DFT results

Y₂SiTe (R3̄m) by DFT-r2SCAN → formation enthalpy -1.3 eV atom⁻¹
BaLu₂O₄ (Pnma) by DFT-r2SCAN → formation enthalpy -3.6 eV atom⁻¹
Mg₆Al₇ (R3̄m) by DFT-r2SCAN → formation enthalpy 0.0 eV atom⁻¹
YAP (YAlO₃) by DFT-HSE06 → formation enthalpy -3.5 eV atom⁻¹; vs experiment: formation enthalpy = -3.7589 eV/atom (perovskite, 298 K)
V₂WCr (F4̄3m) by DFT-r2SCAN → formation enthalpy 0.0 eV atom⁻¹
CdInSbTe (R3m) by r2SCAN+rVV10 → formation enthalpy -0.3 eV atom⁻¹
K2Sn2S3 (I213) by r2SCAN+rVV10 → formation enthalpy -0.9 eV atom⁻¹
Nb6InC4 (Cmcm) by DFT-r2SCAN → formation enthalpy -0.5 eV atom⁻¹
YFe₁₀Si₂ (Immm) by DFT-r2SCAN → formation enthalpy -0.2 eV atom⁻¹
C-type La₂O₃ by DFT-HSE06 → formation enthalpy -3.5 eV atom⁻¹; vs experiment: La2O3 (P-3m1): formation enthalpy = -428.5 kcal/mol, or -3.716 eV/atom (298 K)
HfPdCu (I4mm) by DFT-r2SCAN → formation enthalpy -0.5 eV atom⁻¹
W₁₇O₄₇ (P2/m) by DFT-HSE06 → formation enthalpy -2.1 eV atom⁻¹
Cu₂InBS₄ (I4̄) by DFT-r2SCAN → formation enthalpy -0.5 eV atom⁻¹
Hf₂AlN MAX phase by r2SCAN+rVV10 → formation enthalpy -1.2 eV atom⁻¹
BaLa₂O₂ (I4/mmm) by DFT-r2SCAN → formation enthalpy -2.4 eV atom⁻¹
GeSe₂ (Ibam) by HSE06+D3 → formation enthalpy -0.3 eV atom⁻¹; vs experiment: GeSe2 (phase not stated): formation enthalpy = -0.311 eV/atom (298 K)
Fe₂CoCu (I4/mmm) by DFT-r2SCAN → formation enthalpy 0.0 eV atom⁻¹
CdAu₂O₄ (I4₁/amd) by r2SCAN+U → formation enthalpy -0.5 eV atom⁻¹
bixbyite In₂O₃ (Ia3̄) by r2SCANh → formation enthalpy -1.9 eV atom⁻¹; vs experiment: formation enthalpy = -925.8 kJ/mol, or -1.919 eV/atom (298 K, Kubaschewski thermochemical tables)
zircon-type LuCrO₄ by r2SCAN+U → formation enthalpy -2.8 eV atom⁻¹
rock-salt HgPo by DFT-r2SCAN → formation enthalpy 0.0 eV atom⁻¹
orthorhombic TmFeO₃ by DFT-r2SCAN → formation enthalpy -2.9 eV atom⁻¹
SrFeSbO₅ (Pbam) by DFT-r2SCAN → formation enthalpy -2.1 eV atom⁻¹
GeSiTe₃ (P2₁/c) by r2SCAN+D4 → formation enthalpy 0.0 eV atom⁻¹
TiPd₂ (I4/mmm) by DFT-r2SCAN → formation enthalpy -0.6 eV atom⁻¹
ordered Sn₀.₂₅Si₀.₇₅ (P4̄m2) by r2SCAN+rVV10 → formation enthalpy 0.1 eV atom⁻¹
trirutile-type NiSb₂O₆ by r2SCAN+U → formation enthalpy -1.6 eV atom⁻¹
Y₂TiAl₃ (R3̄m) by DFT-PBEsol → formation enthalpy -0.5 eV atom⁻¹
MgAl₁₀O₁₆ (R3m) by DFT-r2SCAN → formation enthalpy -3.3 eV atom⁻¹
PrHoTe2 (R3m) by r2SCAN+rVV10 → formation enthalpy -1.6 eV atom⁻¹
C14 YMg2 (P63/mmc) by DFT-r2SCAN → formation enthalpy -0.1 eV atom⁻¹; vs experiment: formation enthalpy = -36.01 kJ/mol (calorimetry)
Na₃CuFe₂O₆ (C2/m) by r2SCAN+U → formation enthalpy -1.6 eV atom⁻¹